First-principles data

Crystal, Symmetry, Case, Functional, Remark, Result, measured
CaMnAsBi, "I4/mmm, no. 139", -, PET-OMat-S (machine-learned potential), -, bulk modulus B0 44 GPa, -
Ga5P3As2, R3m, -0.5% uniaxial strain along [0001], DFT-PBEsol, -, "E(ε) − E(0) 0.288 meV per atom; σ (uniaxial, tension positive) -0.748 GPa", -
NbTiCN, "P4/mmm, no. 123", -, DFT-PBEsol, -, second-order elastic constant C13 125.7 GPa; second-order elastic constant C33 682.5 GPa; second-order elastic constant C44 169.1 GPa; ν (Hill average) 0.234; polycrystalline longitudinal sound velocity 9.189 km/s; aggregate shear-wave velocity VS 5.418 km/s, "NbTiCN (alloy, Fm-3m): Poisson's ratio = 0.22 (sound velocity)"
SnS2, Fd-3m, -0.5% biaxial strain in the (001) plane, DFT-PBE, without LO-TO splitting, maximum zone-center phonon frequency (no LO-TO splitting) 305 1/cm, "unstrained SnS2 (P-3m1): highest zone-centre phonon = 339 cm⁻¹ (single crystal, room-temperature far-infrared reflectivity)"
Ga4PAs3, "Amm2, no. 38", -, GW (G₀W₀@PBE), -, calculated smallest direct gap 1.558 eV, "Ga4PAs3 (alloy, F-43m): band gap = 1.72 eV (film, photoluminescence)"
SiSn, C2/c, -, MACE-MPA-0 (machine-learned potential), -, frequency of the lowest Γ-point optical mode (negative values denote imaginary frequencies) 61.21 1/cm, -
Al3Cu3AgPt5, "P2/m, no. 10", ε_biax = -1% in the (100) plane, DFT-PBEsol, -, distance from silver to the furthest atom in its first coordination sphere 2.806 Å; strain component in the direction normal to (100) 0.949 %, -
Pb2HfTiO6, I4mm, -, DFT-PBE, doubtful: it includes the strain energy of another functional's geometry, ΔEf -2.36 eV atom⁻¹, -